DFT results

Task: estimate the r²SCAN+D3(BJ) result for ordered Sn0.5Ge0.5SSe [Pm].
Answer: volume 22.9 Å³/atom

Task: estimate the rigid-ion Morse (force field) result for ordered MgSn0.5Si0.5O3 [R3].
Answer: volume 10.3 Å³/atom

Q: What does LDA give for HfGe3O8 [C2/m]?
A: The volume is 9.9 Å³/atom.

Task: estimate the rigid-ion Morse (force field) result for ordered Zr0.5Ti0.5O2 [C2/m].
Answer: volume 12.8 Å³/atom

Task: estimate the MACE-MPA-0 (machine-learned potential) result for AlTa3CN3 [Pmm2].
Answer: volume 10.6 Å³/atom

Q: What does PET-OMAD-S (machine-learned potential) give for HfZr3O8 [I-42m]?
A: The volume is 11.0 Å³/atom.

Task: estimate the PET-OMat-S+D3(BJ) (machine-learned potential) result for yttrium(III) selenide (Y2Se3) [R-3m].
Answer: volume 27.6 Å³/atom

When NbSi2 (P6422) is measured, the volume is 14.60 Å³/atom (diffraction).
Task: estimate the PET-OMAD-S (machine-learned potential) result for C40 niobium disilicide [P6422].
Answer: volume 14.4 Å³/atom

In experiments on InP (F-43m), the volume is 25.03 Å³/atom (diffraction).
Q: What does PBE give for WZ indium phosphide?
A: The volume is 26.4 Å³/atom.

Task: estimate the PBEsol result for ordered SrHf0.5Zr0.5O3 [I4/m].
Answer: volume 13.6 Å³/atom

Task: estimate the r2SCAN result for Sn2Pb3S5 [C2/m].
Answer: volume 25.8 Å³/atom

Task: estimate the PBE result for InGaNSb [P3m1].
Answer: volume 23.0 Å³/atom